First-principles data

Task: estimate the hybrid DFT (HSE06) result for xenotime-type GdAsO4.
Answer: cell volume per atom 13.6 Å³ per atom

Experimentally, unstrained Pd (Fm-3m) has a volume of 14.71 Å³/atom (diffraction).
Task: estimate the GFN1-xTB (tight binding) result for fcc Pd (uniaxially strained by +1.2% along [110]).
Answer: cell volume per atom 15.8 Å³ per atom